{"compound": "SrSi7P10", "space_group": "P1", "system": "Te substituting for P (site 10 of 10), 5% Te", "method": "r²SCAN", "a-axis lattice constant [Å]": 6.176, "b lattice parameter [Å]": 8.194, "c-axis lattice parameter [Å]": 8.261, "average distance from the dopant site to its 3 nearest neighbors [Å]": 2.600, "ΔV/V (per-atom volumes) [%]": 1.625}
{"compound": "orthorhombic Al₃AsInSb₃", "space_group": "No. 38", "method": "r²SCAN", "a-axis lattice constant [Å]": 4.359, "b lattice parameter [Å]": 8.687, "c-axis lattice parameter [Å]": 12.29}
{"compound": "rhombohedral MoW", "space_group": "No. 146", "method": "r²SCAN", "a-axis lattice constant [Å]": 7.130, "c-axis lattice parameter [Å]": 8.728}
{"compound": "hexagonal As₄Ru₆Y", "space_group": "No. 187", "system": "Pb_As (9-fold site), substitution level 1/12", "method": "r²SCAN", "a-axis lattice constant [Å]": 7.198, "c-axis lattice parameter [Å]": 3.848, "average distance from the dopant site to its 9 nearest neighbors [Å]": 2.673, "ΔV/V (per-atom volumes) [%]": 2.480}
{"compound": "Ba2Pd6GaAl", "space_group": "R-3", "method": "GGA-PBEsol", "a-axis lattice constant [Å]": 6.639, "c-axis lattice parameter [Å]": 16.36, "volumetric mass density [g/cc]": 8.059, "mean nearest-neighbor separation [Å]": 2.627, "minimum distance between any two atoms [Å]": 2.470}
{"compound": "orthorhombic Co₂La₅Te", "space_group": "No. 69", "method": "GGA-PBEsol", "a-axis lattice constant [Å]": 11.12, "b lattice parameter [Å]": 11.16, "c-axis lattice parameter [Å]": 13.52}
{"compound": "orthorhombic CLiNS", "space_group": "No. 62", "method": "r²SCAN", "a-axis lattice constant [Å]": 12.44, "b lattice parameter [Å]": 3.668, "c-axis lattice parameter [Å]": 5.292, "experiment": "a = 12.151, b = 3.736 Å (single crystal, single-crystal X-ray diffraction, on the paper's own axes)"}
{"compound": "tetragonal Co₂FeNi₂", "space_group": "No. 107", "system": "Ru_Co (next to 8 Co and 4 Fe), substitution level 1/18", "method": "r²SCAN", "a-axis lattice constant [Å]": 2.482, "c-axis lattice parameter [Å]": 17.80, "average distance from the dopant site to its 12 nearest neighbors [Å]": 2.545, "ΔV/V (per-atom volumes) [%]": 1.039}
{"compound": "SnC2O4", "space_group": "C2/c", "system": "Pb substituting for Sn, 1 in 6", "method": "r2SCAN+rVV10", "a-axis lattice constant [Å]": 10.26, "b lattice parameter [Å]": 5.406, "average distance from the dopant site to its 4 nearest neighbors [Å]": 2.434, "ΔV/V (per-atom volumes) [%]": -0.771}
{"compound": "hexagonal Al₅Ba₂SnSr₃", "space_group": "No. 187", "system": "Zn_Al (3-fold site), substitution level 1/20", "method": "r²SCAN", "a-axis lattice constant [Å]": 5.916, "c-axis lattice parameter [Å]": 10.95, "average distance from the dopant site to its 3 nearest neighbors [Å]": 2.643, "ΔV/V (per-atom volumes) [%]": -0.266}
{"compound": "Zn3In2Ge3N8", "space_group": "Pm", "system": "C substituting for N (site 2 of 8), 1 in 16", "method": "r²SCAN", "a-axis lattice constant [Å]": 5.764, "b lattice parameter [Å]": 3.223, "c-axis lattice parameter [Å]": 10.74, "average distance from the dopant site to its 4 nearest neighbors [Å]": 1.988, "ΔV/V (per-atom volumes) [%]": 0.188}
{"compound": "rhombohedral In₂Se₆Zn₃", "space_group": "No. 146", "system": "Pb_In (site 2 of 2), substitution level 1/6", "method": "r²SCAN", "a-axis lattice constant [Å]": 7.027, "c-axis lattice parameter [Å]": 20.09, "average distance from the dopant site to its 4 nearest neighbors [Å]": 2.787, "ΔV/V (per-atom volumes) [%]": 1.119}